DFT results

Compound	Symmetry	System	Functional	Remark	Result	lab value
B2BaO6Pb	No. 148	-	r²SCANh	-	static dielectric constant ε0 12.0	-
Y3HfN4	Cmmm	-	r2SCAN	-	theoretical density 7.60 g cm⁻³; energy relative to competing phases 10 meV atom⁻¹; E_coh per atom 6.70 eV per atom; total density of states (TDOS) at EF 0.14 per eV per atom	-
Ba2LaTaO6	C2/m	-	HSE06	-	calculated smallest direct band-gap energy Eg,dir 5.21 eV	-
Fe2CoCu	I4/mmm	-	r2SCAN	-	G 71 GPa; modulus of elasticity 188 GPa	-
α-GeMn2O4	-	-	r²SCAN+U	-	r2SCAN+U BTE phonon MFP at 50% thermal conductivity accumulation at 300 K 25.6 nm; relative weight of four-phonon processes in the scattering of heat-conducting phonons at 300 K (r2SCAN+U Boltzmann transport) 10.0 %	-
rhabdophane-type O4PSm	-	-	r²SCAN+rVV10	-	G 60 GPa; modulus of elasticity 152 GPa	O4PSm (P21/c): shear modulus 62 GPa (polycrystal), Young's modulus 160 GPa (polycrystal)
Ga9Ir3Tm2	No. 63	-	r2SCAN	4f moments left out	net magnetic moment μ 0.00 Bohr magnetons per atom	-
Cu2MgS2Se2Si	No. 5	-	HSE06	-	calculated band-gap energy 2.49 eV	-
LiHg3	P63/mmc	-	r2SCAN	-	spectral width of the hyperbolic region 0.00 eV; color coordinate L* 89.6; ratio of the two largest principal plasma energies (smaller/larger) 0.81; solar absorptivity of a planar surface 25 %; daylight transmittance at a film thickness of 200 nm 0.00 %; plasmonic quality factor −ε1/ε2 at 555 nm 1.17	-
Tm3InN	Pm-3m	-	r2SCAN	-	G 78 GPa; modulus of elasticity 186 GPa	-
SnTe2	No. 164	-	r2SCAN	-	ratio of the two largest principal plasma energies (smaller/larger) 0.84; solar absorptivity of a planar surface 25 %; plasmonic quality factor −ε1/ε2 at 1550 nm 0.02; reflectivity at 1550 nm 67 %; ΔR between polarizations at 1550 nm 7 points	-
BiSnTe3	No. 160	-	r²SCAN+rVV10	-	V/N 33.2 A^3/atom	-
(001)-oriented layered perovskite MoO4Sr2 surface	-	-	r2SCAN	-	surface energy 0.86 J/m²	-
CuInSSe	No. 24	-	r2SCAN	-	theoretical density 5.26 g cm⁻³; energy relative to competing phases 5 meV atom⁻¹; E_coh per atom 3.54 eV per atom	-
Mg2GeSiP4	I-4	-	Boltzmann equation in r²SCAN	-	fraction of the phonon thermal conductivity carried by interband tunneling at 300 K (r2SCAN BTE) 0.51 %; ratio of largest to smallest principal lattice thermal conductivity at 300 K from the phonon Boltzmann equation at the r²SCAN level 1.02; r2SCAN BTE phonon thermal conductivity κph in the direction of poorest heat conduction at 300 K 21.47 W/(m·K); ⟨Γ/ω⟩ (phonon BTE, r2SCAN, 300 K) 0.59 %; mean phonon thermal conductivity at 300 K calculated with the r2SCAN functional 21.6 W/(m·K)	-
BiClO2Zn	No. 11	-	r²SCAN+rVV10	-	ΔEf -1.49 eV per atom	-
O6TaTeTl	No. 149	-	HSE06	-	κph at 300 K along the most thermally conductive direction, from the BTE at the HSE06 level 3.55 W/(m·K)	-
Ag4CaGa2	No. 136	-	r2SCAN	-	electrical resistivity due to phonon scattering at 300 K along the least resistive direction 15.56 micro-ohm cm	-
Ag2Au4Ba	No. 139	-	the Boltzmann equation for a metal (r²SCAN, scaled by Ziman's formula, with PBEsol's spin-orbit correction)	-	phonon-limited resistivity at 77 K from the Ziman formula (r2SCAN, including any spin-orbit correction) 6.26 micro-ohm cm	-
wolframite InO4Ta	-	-	Boltzmann equation in r²SCAN	-	proportion of the phonon thermal conductivity due to interband tunnelling at 300 K in r2SCAN 2.60 %; ratio of largest to smallest principal lattice thermal conductivity at 300 K from the phonon Boltzmann equation at the r²SCAN level 1.68; r2SCAN BTE phonon thermal conductivity κph in the direction of poorest heat conduction at 300 K 9.54 W/(m·K); mode-averaged phonon linewidth normalized by frequency at 300 K with the r2SCAN meta-GGA 1.4 %; directionally averaged lattice thermal conductivity κL at 300 K from the r2SCAN phonon BTE 12.76 W/(m·K)	-
AlNOZn	No. 26	-	r2SCAN	-	r2SCAN high-frequency relative permittivity 4.16	-
La2Mo3O12	No. 15	-	r2SCAN	-	V/N 15.2 A^3/atom	volume 15.21 Å³/atom (diffraction)
Cu13Ni3	No. 38	-	r2SCAN	-	theoretical density 9.28 g cm⁻³; energy relative to competing phases 27 meV atom⁻¹; E_coh per atom 4.00 eV per atom; total density of states (TDOS) at EF 0.45 per eV per atom	-
Te2O5	P21	-	r2SCAN	-	maximum directional lattice thermal conductivity at 300 K from the Boltzmann transport equation with r2SCAN 9.05 W/(m·K)	-
Mg2Pd3Sb	P-3m1	(10-10) surface	r2SCAN	-	surface energy 1.04 J/m²	-
Ti6VO12	P1	-	r²SCAN+U	-	maximum atomic magnetic moment μ_max 1.49 μB; spontaneous magnetization 0.30 T; energy by which FM order is favored over the best competing order 5 meV per magnetic atom	-
Zr6ZnTe2	P-62m	-	r2SCAN	-	G 55 GPa; modulus of elasticity 143 GPa	-
Nb4NiSi	No. 124	-	r2SCAN	-	net magnetic moment μ 0.00 Bohr magnetons per atom	-
STaTe	No. 11	-	the bands' velocities (r²SCAN, with PBEsol's spin-orbit correction)	-	plasma frequency (r2SCAN, with any SOC correction) 2.38 eV	-
Ca3Fe2Zr2SiO12	I41/acd	(110) surface	r2SCAN	-	surface energy 1.67 J/m²	-
CuNbO3	C2/m	-	r²SCAN+U+rVV10	-	G 27 GPa; modulus of elasticity 71 GPa	-
Al2Cu2Se3Te	No. 5	-	perturbation theory (r²SCAN)	-	optical dielectric constant (AMSET input) 7.4	-